When SrSO4 (Pnma) is measured, the volume is 12.83 Å³/atom (diffraction). At the DFT-r2SCAN level, celestine (strontium sulfate) (Pnma) shows a volume of 12.8 Å³ per atom.
According to DFT-HSE06, K5H(CN2)2 (P4/ncc) has a calculated band gap of 5.15 eV.
At the DFT-HSE06 level, Sr2ZnWN4 (I-4) shows a calculated least direct gap of 3.77 eV.
At the the Bethe-Salpeter equation (on r²SCAN's bands) level, ordered Ga0.5Al0.5F2 (P4/mmm) shows a binding energy of the lowest singlet exciton by the Bethe-Salpeter equation of 1.148 eV, a height of the first bright exciton above the lowest singlet of 0.000 meV, a total oscillator strength of the first bright exciton of 7.82 per nm³, a best-polarised oscillator strength of the first bright exciton of 11.7 per nm³ and a height of the lowest singlet exciton above the lowest triplet of 1095.2 meV.